Calculated properties

DFT-HSE06 run on YInN2 (space group I4_1/amd), (001) face, t_film = 11.6 Å (remark: doubtful: the step to a band edge, which was taken from another method's bands, may not hold here) finished: calculated band gap = 0.8 eV
HSE06@PBE run on wurtzite GaP, (10-10) face, t_film = 13.4 Å finished: calculated band gap = 2.1 eV [lab value: GaP (P63mc): band gap 2.19 eV (nanostructure, film, 10 K, photoluminescence excitation)]
HSE06@PBE run on monoclinic HfO2, (010) face, t_film = 7.8 Å finished: calculated band gap = 3.4 eV [lab value: bulk HfO2 (monoclinic, P21/c): band gap 6.0 eV (approximate)]
PBE+D3(BJ) run on BiSbI6 (space group P312) finished: calculated band gap = 1.9 eV
DFT (LDA) run on RuPt (space group C2/m) finished: calculated band gap = 0.0 eV
DFT-r2SCAN run on TaNb2C3 (space group R32) finished: calculated band gap = 0.0 eV
revPBE+D3(BJ) run on Al5InAs2P4 (space group P1) finished: calculated band gap = 1.5 eV
PBE+D3 run on B1 NaCl finished: calculated band gap = 5.0 eV [lab value: band gap 8.5 eV (NaCl type)]
PBE0@PBE run on AlAs, (110) film, about 14 Å thick finished: calculated band gap = 2.1 eV
DFT-PBEsol run on ReSTe (space group R3m) finished: calculated band gap = 0.0 eV
DFT (LDA) run on ScZn2 (space group I4_1/amd), (001) face, t_film = 17.7 Å finished: calculated band gap = 0.0 eV
mBJ run on Y2GaSc9N12 (space group C2/m) finished: calculated band gap = 1.2 eV
DFT-HSE06 run on SnSiO4 (space group I-4), (100) face, t_film = 8.0 Å finished: calculated band gap = 4.7 eV
DFT-HSE06 run on chalcopyrite CuInSe2 (space group I-42d) finished: calculated band gap = 0.8 eV [lab value: band gap 1.04 eV (chalcopyrite, single crystal, 300 K, spectroscopic ellipsometry)]
HSE06@PBE run on Al2TaNbO8 (space group Cm) finished: calculated band gap = 5.6 eV
DFT-PBEsol run on PdPtS2 (space group P2/m), (100) face, t_film = 15.3 Å (remark: doubtful: the gap is so narrow that the bands may be crossed or inverted) finished: calculated band gap = 0.1 eV
DFT-HSE06 run on Al2CS (space group R3m), (11-20) face, t_film = 3.4 Å finished: calculated band gap = 2.6 eV
DFT-HSE06 run on YScAlInN4 (space group Pmm2) finished: calculated band gap = 2.4 eV
DFT (LDA) run on CdHgSTe (space group R3m) finished: calculated band gap = 0.0 eV
AM05 run on Ga4YInAl4N10 (space group Pm) finished: calculated band gap = 1.2 eV
DFT-PBEsol run on Ti4CN3 (space group C2/m), (010) face, t_film = 4.5 Å finished: calculated band gap = 0.0 eV
DFT-r2SCAN run on NaLaOSe (space group R3m), (11-20) face, t_film = 4.0 Å finished: calculated band gap = 3.1 eV
DFT-r2SCAN run on Pb3SSe2 (space group P-3m1) finished: calculated band gap = 0.7 eV
DFT-PBEsol run on Ga2Al2P3Cl3, (100) slab, film thickness ~10 Å, plane indexed on the ordered lattice, Sb replacing the outermost P atoms finished: calculated band gap = 1.3 eV
HSE06@PBE run on BaS2 (space group C2/c), (010) face, t_film = 4.8 Å finished: calculated band gap = 3.0 eV [lab value: BaS2 (C2/c): band gap 2.7 eV (film, 295 K, optical transmission)]
HSE06@PBE run on r-BN (space group R3m), 2D sheet, layer count 4 finished: calculated band gap = 5.4 eV [lab value: BN (R3m): optical gap 6.15 eV (film, 1 layer, 4 K, deep-UV reflectance contrast)]
PBE+D3(BJ) run on Cd2AsBr (space group P3m1) finished: calculated band gap = 0.0 eV
HSEsol run on chalcopyrite-type ZnSnSb2, (110) face, t_film = 6.6 Å (remark: doubtful: so small a gap may close between the k-points) finished: calculated band gap = 0.1 eV [lab value: bulk ZnSnSb2 (chalcopyrite, I-42d): band gap 0.4 eV (298 K)]
DFT (LDA) run on 3R-MoSe2 (space group R3m), 2D sheet, layer count 3 finished: calculated band gap = 0.9 eV [lab value: MoSe2 (R3m): optical gap 1.54 eV (nanostructure, 1 layer, photoluminescence)]
DFT (LDA) run on Sb3GaSe4Te2 (space group Cm) finished: calculated band gap = 0.2 eV
r²SCAN+D3(BJ) run on ZnBi (space group Pbca), (001) face, t_film = 8.3 Å finished: calculated band gap = 0.2 eV
DFT-PBEsol run on CdP2 (space group I4_122) finished: calculated band gap = 0.7 eV [lab value: CdP2 (P43212): band gap 2.06 eV (single crystal, 300 K)]